First-principles data

AgMgInF6 (P42nm)
functional: DFT (r2SCAN)
refractive index for light polarized perpendicular to the c axis: 1.520
refractive index for light polarized along the c axis: 1.550

Ga5O7(OH) (P63mc)
functional: DFT (r2SCAN)
static εr: 11.5

CaO2 (I4/mmm), O 1s core level
functional: hybrid DFT (HSE06)
core-electron binding energy (CEBE) measured from the VB top: 529.21 eV

Sr3P4 (Fdd2)
functional: r²SCAN+rVV10
energy above hull (E_hull): 0.0 meV atom⁻¹
cohesive energy of the solid: 4.02 eV atom⁻¹
D_calc: 3.56 g/cm^3

half-Heusler ScNiSb (F-43m)
functional: DFT (r2SCAN)
Sc rms displacement ⟨u²⟩^(1/2) per Cartesian component at 0 K: 4.3 pm
Sc rms displacement ⟨u²⟩^(1/2) per Cartesian component at 300 K: 7.0 pm
Ni rms displacement ⟨u²⟩^(1/2) per Cartesian component at 0 K: 4.1 pm
Ni rms displacement ⟨u²⟩^(1/2) per Cartesian component at 300 K: 7.2 pm
Sb rms displacement ⟨u²⟩^(1/2) per Cartesian component at 0 K: 3.3 pm
Sb rms displacement ⟨u²⟩^(1/2) per Cartesian component at 300 K: 6.4 pm

MgPdO3 (R3c)
functional: DFT (r2SCAN)
remark: without LO-TO splitting
top zone-centre optical mode: 614 cm⁻¹

Ca2TaMoO6 (P21/c)
functional: r²SCAN+U
root-mean-square displacement of molybdenum atoms along a at 298 K: 0.053 Å
rms displacement of Mo along the b axis at 298 K: 0.052 Å
u_rms,∥c(Mo, 298 K): 0.053 Å
root-mean-square displacement of oxygen atoms along a at 298 K: 0.079 Å
rms displacement of O along the b axis at 298 K: 0.079 Å
u_rms,∥c(O, 298 K): 0.082 Å

KLaFe(CN)6 (P-31c)
functional: DFT (r2SCAN)
highest phonon frequency ω_max: 2163 cm⁻¹
average phonon frequency: 546 cm⁻¹
ΘD from the first moment of the phonon DOS: 1048 K
widest gap in the phonon density of states: 1414 cm⁻¹
zero-point energy (ZPE): 101.6 meV atom⁻¹
mass-specific isochoric heat capacity at 298 K: 0.668 J g⁻¹ K⁻¹

Na2WO4 (Fd-3m)
functional: DFT (r2SCAN)
atomic volume: 13.4 Å^3/atom
experiment: volume = 13.59 Å³/atom (298 K, diffraction)

PdPtS2 (Pmna)
functional: DFT (r2SCAN)
remark: without LO-TO splitting
top zone-centre optical mode: 447 cm⁻¹

wurtzite-stannite Cu2CdSiSe4
functional: HSE06+SOC
Seebeck coefficient S (undoped, DOS scattering, 900 K): -860 uV/K

LiVCl4 (P-1)
functional: r²SCAN+U+rVV10
root-mean-square displacement of lithium atoms along a at 298 K: 0.145 Å
rms displacement of Li along the b axis at 298 K: 0.150 Å
u_rms,∥c(Li, 298 K): 0.197 Å
root-mean-square displacement of vanadium atoms along a at 298 K: 0.096 Å
rms displacement of V along the b axis at 298 K: 0.107 Å
u_rms,∥c(V, 298 K): 0.127 Å

BaIr2B2 (I4/mmm), XPS Ba 3d signal, reference: barium, in space group 229
functional: DFT (r2SCAN)
Fermi-referenced EB: 779.76 eV
core-electron binding energy shift (ΔCEBE): -0.74 eV
initial-state BE shift: -1.23 eV
BE shift due to core-hole screening: 0.49 eV

ErSeI (Pmmn)
functional: r²SCAN+rVV10
remark: 4f levels left out
energy above hull (E_hull): 0.0 meV atom⁻¹
D_calc: 6.05 g/cm^3
formation enthalpy with spin-orbit coupling: -1.921 eV atom⁻¹

HgBeTe2 (Pmc21)
functional: DFT (r2SCAN)
remark: signs depend on the cell's orientation
second harmonic generation (SHG) coefficient d33: 113 pm/V
second harmonic generation (SHG) coefficient d32: -58.9 pm/V
second harmonic generation (SHG) coefficient d31: -39.7 pm/V

KCu2NbS4 (Ama2)
functional: hybrid DFT (HSE06)
electronic contribution to the dielectric constant: 4.65
optical refractive index: 2.16
linear birefringence: 0.242
sub-gap reflectivity R: 0.134
αe: 24.7 Å³ per formula unit

SnSeS (C2/m), at 600 K
functional: r²SCAN+rVV10
cubic anharmonic force as a percentage of the harmonic force at classical thermal displacements: 23
percentage share of four-phonon interactions in the scattering of heat-conducting phonons: 9
off-diagonal contribution to lattice thermal conductivity in percent: 4

C4H6CoO6 (P21/c)
functional: r²SCAN+U+rVV10
mass-specific isochoric heat capacity at 298 K: 0.895 J g⁻¹ K⁻¹

Zr3Pd4As4 (Pm), holes
functional: HSE06+SOC
thermopower at 600 K for a doping level of 1e+18 cm⁻³: -4 uV/K
thermopower at 600 K for a doping level of 1e+19 cm⁻³: -4 uV/K
thermopower at 600 K for a doping level of 1e+20 cm⁻³: -1 uV/K
thermopower at 600 K for a doping level of 1e+21 cm⁻³: 28 uV/K

Sr2AuN (R-3m)
functional: DFT (r2SCAN)
Sr-projected ⟨ωph⟩: 128 cm⁻¹
Au-projected ⟨ωph⟩: 43 cm⁻¹
N-projected ⟨ωph⟩: 311 cm⁻¹

Sr2MnUO6 (P21/c)
functional: r²SCAN+U
1D u_rms(Sr) at 0 K: 0.042 Å
1D u_rms(Mn) at 0 K: 0.042 Å
1D u_rms(U) at 0 K: 0.026 Å
1D u_rms(O) at 0 K: 0.062 Å

Hg-1223 (Ba2Ca2Cu3HgO8)
functional: DFT (r2SCAN)
energy above hull (E_hull): 2 meV atom⁻¹
cohesive energy of the solid: 4.61 eV atom⁻¹
D_calc: 6.11 g/cm^3
formation enthalpy with spin-orbit coupling: -1.921 eV atom⁻¹

Sr6CaZr(BO3)6 (R-3)
functional: DFT (r2SCAN)
frequency of the highest polar LO mode: 1380 cm⁻¹

ZrSiS (P4/nmm)
functional: DFT (r2SCAN)
Zr-projected ⟨ωph⟩: 189 cm⁻¹
Si-projected ⟨ωph⟩: 304 cm⁻¹
S-projected ⟨ωph⟩: 275 cm⁻¹